First-principles data

When orthorhombic Sb₂Se₃ in Pnma is calculated with r2SCAN0, the calculated least direct gap is 2.39 eV. As measured, it has a smallest direct gap of 1.17 eV (orthorhombic, 298 K).
When NaYbS2 in R-3m is calculated with LAK, the spin moment of Yb is 0.83 μB.
We ran HSEsol on zinc-blende AlAs in F-43m and found that its calculated band gap is 2.0 eV. Experimentally, it has a band gap of 2.16 eV (cubic, indirect).
We ran vdW-DF-cx on delta-TiH₂ and found that its formation energy is -0.5 eV/atom. In the lab, it shows a formation enthalpy of -0.483 eV per atom.
We ran vdW-DF2 on ZrCl4 in P2/c and found that its formation energy is -2.1 eV/atom. Measurements on it find a formation enthalpy of -980 kJ/mol, or -2.03 eV/atom (monoclinic).
We ran PBE+U on O3-LiVO₂ and found that its spin moment of V is 1.49 μB.
When terbium boride (TbB₄) in P4/mbm is calculated with PBE+D3, the formation energy is -0.6 eV/atom.
We ran r2SCANh on W in Im-3m and found that its lattice constant a is 3.165 Å. Measurements on W (Im-3m) find a = 3.165 Å (bcc, 298 K).
When Ti₂AlC MAX phase in P6₃/mmc is calculated with HSE06+D3, the volume is 13 Å³/atom.
When hexagonal La₂O₂S is calculated with HSEsol, the lattice constant a is 4.014 Å and the lattice constant c is 6.885 Å. In experiments on La2O2S (P-3m1), a = 4.052, c = 6.941 Å (Ce2O2S type).
We ran r2SCAN on intermetallic Zr₂Co in I4/mcm and found that its formation energy is -0.2 eV/atom. Experimentally, Zr2Co (I4/mcm) has a formation enthalpy of -79.3 kJ/mol, or -0.274 eV per atom (by direct synthesis calorimetry).
When hexagonal perovskite Ba₅Ta₄O₁₅ is calculated with r2SCAN+rVV10, the formation energy is -3.4 eV/atom.
When HfB₂O₅ in P2₁/c is calculated with PBE+D3, the formation energy is -2.8 eV/atom.
We ran RPA on L21 Pd₂HfAl (on the r2SCAN structure) and found that its cohesive energy is 5.00 eV per atom.
We ran PBEsol+U on gadolinium copper oxide (Gd₂CuO₄) in I4/mmm (remark: on the crystal relaxed again in that, with a U of 7 eV on Cu) and found that its electronic permittivity is 6.94. In experiments on it, the electronic permittivity is 5.9 (single crystal, in the basal plane, 300 K, infrared reflectance).
We ran HSE06+D3 on AlB2-type HfB₂ and found that its elastic constant C33 is 510 GPa, its elastic constant C44 is 306 GPa and its elastic constant C66 is 310 GPa.